- NdCoNi2B4 (Pm): SevenNet-l3i5 (machine-learned potential) V/N 11 Å3/atom
- calcium iridate (#63), external pressure of 4 GPa: PBE (remark: doubtful) DOS near EF (about ±0.2 eV) 0.562 states/eV per atom, maximum local spin moment 0.354 μB
- SnGeSi4As8 (#6): PET-MAD-S 1.6 (machine-learned potential) V/N 25 Å3/atom
- rock-salt YS (Fm-3m): PBE DOS near EF (about ±0.2 eV) 0.465 states/eV per atom, average vF 8.566 10⁵ m/s, Voigt–Reuss–Hill shear modulus 42.78 GPa, VRH-averaged elastic modulus E 111.5 GPa, stiffness matrix element C11 227.3 GPa, stiffness matrix element C12 27.75 GPa; vs experimental value: shear modulus = 48.88 GPa (NaCl type, polycrystal), Young's modulus = 125.5 GPa (single crystal, isotropic average of ultrasonic single-crystal elastic constants), C11 = 250 GPa, C12 = 20 GPa